First-principles data

DFT-PBEsol run on WTaGeSi3 [Amm2] finished: volume = 14.2 Å³/atom
PET-OMAD-S (machine-learned potential) run on SrCd2C3N6 [C2/m] finished: volume = 14.1 Å³/atom
r²SCAN+D3(BJ) run on RbSc2Cl7 [Cmmm], (001)-plane biaxial strain: +1.5% finished: volume = 26.7 Å³/atom
PET-MAD-S 1.6 (machine-learned potential) run on NaGaSe2 [I-42d] finished: volume = 26.5 Å³/atom
HISS run on CaCu4P2 [R-3m], +0.5% biaxial strain in the (0001) plane finished: volume = 15.1 Å³/atom
DFT-PBEsol run on ScTiIrGa [P4mm] finished: volume = 16.2 Å³/atom
r²SCAN+D3(BJ)-ATM run on ordered HgSe0.8Te0.2 [R3m], ε_[0001] = +2.4%, uniaxial finished: volume = 30.6 Å³/atom
TM run on NiSb2 [Pnnm] finished: volume = 20.4 Å³/atom [experiment: volume 20.95 Å³/atom (diffraction)]
DFT-PBEsol run on LaAuSi [P63mc] finished: volume = 22.6 Å³/atom
DFT (LDA) run on RbKGaF5 [Pmmm] finished: volume = 16.6 Å³/atom
PET-MAD-S 1.6 (machine-learned potential) run on Cu2In2B [Immm] finished: volume = 15.2 Å³/atom
DFT-PBEsol run on RuIr4 [R-3m] finished: volume = 13.9 Å³/atom